Computed values

When ilmenite-type ZnGeO3 (+2.25% shear strain between [0001] and [1-100]) is calculated with r2SCAN, the theoretical band-gap energy is 3.1 eV. We ran HSE06 on tetragonal HfFe2Pd9 [P4/mmm] (+2% biaxial strain in the (110) plane) and found that its theoretical band-gap energy is 0.0 eV. When Pb3CdSe2Te2 [R-3m] is calculated with B3PW91, the theoretical band-gap energy is 1.4 eV. We ran r2SCAN on CsCl-type RhIn (+1% uniaxial strain along [111]) and found that its theoretical band-gap energy is 0.0 eV. We ran GW (G₀W₀@r2SCAN) on cubic ZnTiF6 [Fm-3m] (at 8 GPa) and found that its theoretical band-gap energy is 8.6 eV. When tetragonal Bi2O2Se [I4/mmm] (+2.25% shear strain between [001] and [100]) is calculated with HSE06, the theoretical band-gap energy is 1.1 eV. We ran PBEsol on hexagonal NiCu6In [P-6m2] and found that its theoretical band-gap energy is 0.0 eV. When orthorhombic ordered In0.75Ga0.25As0.5Sb0.5 [Fmm2] is calculated with WC, the theoretical band-gap energy is 0.0 eV. When cubic Ti5Ru3 [Im-3m] is calculated with HSE12s, the theoretical band-gap energy is 0.0 eV. When tetragonal MgLaYAl [P4/nmm] is calculated with HSE06, the theoretical band-gap energy is 0.0 eV. When orthorhombic Sr2CaSe3 [Cmcm] (+3.38% shear strain between [001] and [010]) is calculated with HSEsol, the theoretical band-gap energy is 2.5 eV. We ran evGW@r2SCAN on Rb2TeO2F4 [I4/m] (-2.25% uniaxial strain along [100], other dimensions held) and found that its theoretical band-gap energy is 8.5 eV. We ran LAK on tetragonal ordered InP0.25Sb0.75 [I-42m] (remark: doubtful: the gap is so narrow that the bands may be crossed or inverted) and found that its theoretical band-gap energy is 0.1 eV. When Cd5OTe4 [I-4m2] (at 2 GPa) is calculated with r2SCAN0, the theoretical band-gap energy is 2.3 eV. We ran HSE06 on orthorhombic MoSnTe4 [Cmc21] (on the lattice of ZrSnTe4) and found that its theoretical band-gap energy is 0.0 eV. When triclinic C28H30O2S2 [P-1] (at 3 GPa) is calculated with r2SCAN+D4 (remark: doubtful: the cell isn't fully relaxed), the theoretical band-gap energy is 0.5 eV. We ran HSE06 on rhombohedral ReB3 [R-3m] (+3% biaxial strain in the (0001) plane) and found that its theoretical band-gap energy is 0.0 eV. When tetragonal RbMnSb [P4/nmm] is calculated with HSE06, the theoretical band-gap energy is 1.6 eV. When monoclinic Pd3Pt3Si8 [P2/m] (on the lattice of Pd3Pt3Ge8) is calculated with r2SCAN+rVV10, the theoretical band-gap energy is 0.0 eV. When monoclinic C8H10P2 [P21/c] is calculated with r2SCAN+D3(BJ)-ATM, the theoretical band-gap energy is 3.8 eV. When SrSnO3 (Pnma) is measured, the optical gap is 3.88 eV (298 K, direct allowed transition, undoped, UV-visible absorption). When orthorhombic SrSnO3 [Pnma] (+3.6% shear strain between [001] and [010]) is calculated with LDA, the theoretical band-gap energy is 1.8 eV. When monoclinic SrScAgTe3 [P21/m] is calculated with optPBE-vdW, the theoretical band-gap energy is 0.5 eV. When hexagonal Zr6SnBi2 [P-62m] is calculated with HSE06, the theoretical band-gap energy is 0.0 eV. When trigonal TaSn3S7Te [P3m1] is calculated with rev-vdW-DF2, the theoretical band-gap energy is 0.0 eV. We ran HSE06 on orthorhombic ordered PbS0.25Se0.5Te0.25 [F222] (-1.5% biaxial strain in the (110) plane) and found that its theoretical band-gap energy is 0.3 eV. We ran HSE06 on Co3N [P6322] (+1.6% biaxial strain in the (10-10) plane, other dimensions held) and found that its theoretical band-gap energy is 0.0 eV. When cubic HfCu4Zn [F-43m] (-0.5% uniaxial strain along [110]) is calculated with PBEsol, the theoretical band-gap energy is 0.0 eV. In experiments on CdS (F-43m), the band gap is 2.5 eV. When zinc-blende CdS [F-43m] is calculated with TASK, the theoretical band-gap energy is 2.6 eV. We ran PBEsol on orthorhombic Mn4Co3Ni [Amm2] (on the lattice of Ti4Co3Ni) and found that its theoretical band-gap energy is 0.0 eV. In the lab, DyNbO4 (C2/c) shows an optical gap of 4.93 eV (from a fit with excitons, not a Tauc plot, at room temperature, by diffuse reflectance, on a powder). When monoclinic DyNbO4 [C2/c] is calculated with PBEsol (remark: doubtful: the gap is so narrow that the bands may be crossed or inverted), the theoretical band-gap energy is 0.1 eV. When tetragonal HfRh4In2Si [P4/mmm] (+2% biaxial strain in the (001) plane) is calculated with r2SCAN-L, the theoretical band-gap energy is 0.0 eV. Experiment gives NiMoO4 (C2/m) a band gap of 2.2 eV. We ran r2SCAN+rVV10 on alpha-NiMoO4 [C2/m] and found that its theoretical band-gap energy is 2.3 eV.